{"compound": "CsCl-type LaMg", "system": "biaxial ε∥ = +1%, (110) plane", "measured": "unstrained LaMg (Pm-3m): volume = 31.05 Å³/atom (diffraction)", "method": "GGA-PBEsol", "atomic volume [A^3/atom]": 30.4}
{"compound": "In3AlN4", "space_group": "Pm", "method": "GGA-PBEsol", "atomic volume [A^3/atom]": 14.1}
{"compound": "LuRu₃B₂", "space_group": "P6/mmm, no. 191", "system": "biaxial ε∥ = -3%, (0001) plane", "measured": "unstrained LuRu3B2 (P6/mmm): volume = 12.88 Å³/atom (diffraction)", "method": "r²SCAN", "atomic volume [A^3/atom]": 12.4}
{"compound": "TlGaBi2", "space_group": "P4/mmm", "method": "GGA-PBEsol", "atomic volume [A^3/atom]": 27.8}
{"compound": "antifluorite Be₂Si", "system": "biaxial ε∥ = +0.5%, (001) plane", "method": "r²SCAN", "atomic volume [A^3/atom]": 12.4}
{"compound": "ordered In₀.₈Ga₀.₂As", "space_group": "R3m, no. 160", "method": "GGA-PBEsol", "atomic volume [A^3/atom]": 27.1}
{"compound": "ordered SnSi₁.₅Ge₀.₅C₂", "space_group": "R3m, no. 160", "system": "biaxial ε∥ = +0.5%, (0001) plane", "method": "LDA", "atomic volume [A^3/atom]": 14.0}
{"compound": "PbCdTe₂", "space_group": "R3̄m, no. 166", "method": "PET-MAD-S 1.6 (machine-learned potential)", "atomic volume [A^3/atom]": 31.5}
{"compound": "wurtzite zinc telluride", "space_group": "P6₃mc, no. 186", "measured": "volume = 27.59 Å³/atom (diffraction)", "method": "GGA-PBE", "atomic volume [A^3/atom]": 29.5}
{"compound": "CuAl2-type Zr₂Rh", "system": "biaxial ε∥ = -2.25%, (001) plane", "method": "r²SCAN", "atomic volume [A^3/atom]": 19.4}
{"compound": "MnNiCl₂I₂", "space_group": "Cm, no. 8", "method": "LDA", "atomic volume [A^3/atom]": 22.9}
{"compound": "ZrTiSi2", "space_group": "Pmm2", "method": "PET-OMAD-S (machine-learned potential)", "remark": "doubtful", "atomic volume [A^3/atom]": 15.8}
{"compound": "MgZn7S8", "space_group": "P3m1", "system": "+1% biaxial strain in the (0001) plane", "method": "GGA-PBE", "atomic volume [A^3/atom]": 20.8}
{"compound": "CSi7", "space_group": "R3", "method": "GGA-PBEsol", "atomic volume [A^3/atom]": 15.6}
{"compound": "lithium zinc phosphide (LiZnP)", "space_group": "F4̄3m, no. 216", "measured": "volume = 16.08 Å³/atom (diffraction)", "method": "PET-OMAD-S (machine-learned potential)", "atomic volume [A^3/atom]": 15.2}
{"compound": "pyrochlore scandium disilicate", "system": "at 6 GPa", "measured": "Sc2Si2O7 (C2/m) at ambient pressure: volume = 11.47 Å³/atom (diffraction)", "method": "CHGNet 0.3.0 (machine-learned potential)", "atomic volume [A^3/atom]": 9.1}
{"compound": "molybdenum phosphide (MoP)", "space_group": "P6̄m2, no. 187", "measured": "volume = 14.35 Å³/atom (diffraction)", "method": "GGA-PBE", "atomic volume [A^3/atom]": 14.5}
{"compound": "ordered In₀.₂Ga₀.₈P", "space_group": "Imm2, no. 44", "method": "SevenNet-l3i5 (machine-learned potential)", "atomic volume [A^3/atom]": 21.9}
{"compound": "Ba₂BiSbO₆", "space_group": "P4/mmm, no. 123", "measured": "Ba2BiSbO6 (R-3): volume = 15.66 Å³/atom (diffraction)", "method": "GGA-PBEsol", "atomic volume [A^3/atom]": 15.8}
{"compound": "nickel disilicide (NiSi₂)", "space_group": "I4/mmm, no. 139", "measured": "NiSi2 (Fm-3m): volume = 13.17 Å³/atom (diffraction)", "method": "GGA-PBE", "atomic volume [A^3/atom]": 12.9}
{"compound": "ordered In₁.₅Al₀.₅PN", "space_group": "Ima2, no. 46", "method": "PET-MAD-S 1.6 (machine-learned potential)", "atomic volume [A^3/atom]": 18.9}
{"compound": "titanium trialuminide (TiAl₃)", "space_group": "Imm2, no. 44", "method": "EAM (force field)", "atomic volume [A^3/atom]": 17.4}
{"compound": "Cd5S2Se2Te", "space_group": "I-4m2", "method": "PET-OMat-S (machine-learned potential)", "atomic volume [A^3/atom]": 29.5}
{"compound": "GaAl₂", "space_group": "I4/mmm, no. 139", "system": "at 7.5 GPa", "method": "PET-OMAD-S (machine-learned potential)", "atomic volume [A^3/atom]": 15.2}